Calculated properties

CaBiSe2Br (C2/m) was studied in DD-PBE0, where its calculated min. direct gap equals 2.606 eV.
C5FeO5 (C2/c) was studied in CAM-B3LYP, where its calculated min. direct gap equals 8.084 eV.
Within HSE06+D3(BJ), XeC2O4F2 (C2/m) is found to have a calculated min. direct gap of 5.572 eV.
Within HSE06+D3(BJ), Bi2S2Se (R-3m) is found to have a calculated min. direct gap of 1.229 eV.
In experiments on unstrained RuGe (B20 cubic, P213), the band gap is 0.15 eV (ceramic, electrical resistivity). FeSi-type RuGe (uniaxially strained by +1.5% along [001]) was studied in HSE06 (remark: doubtful), where its calculated min. direct gap equals 0.649 eV.
Within GW (G₀W₀@r²SCAN), BaYNaSe3 (Cmcm) is found to have a calculated min. direct gap of 3.066 eV.
C16H10HgN4O2 (P-1) was studied in r²SCAN+D3(BJ), where its calculated min. direct gap equals 2.081 eV.
C5BCl2MnO5 (Fdd2) (at 2 GPa) was studied in r²SCAN0, where its calculated min. direct gap equals 6.016 eV.